Computed values

B3LYP run on La2S3 [Pnma] finished: θ_Debye = 280 K; vs experiment: Debye temperature 317 K (α)
optB88-vdW run on tetragonal Na3PS4 [P-421c] (remark: without LO-TO splitting) finished: maximum zone-center phonon frequency (no LO-TO splitting) = 528 1/cm; vs experiment: highest zone-centre phonon 570 cm⁻¹ (powder, 100 K, Raman)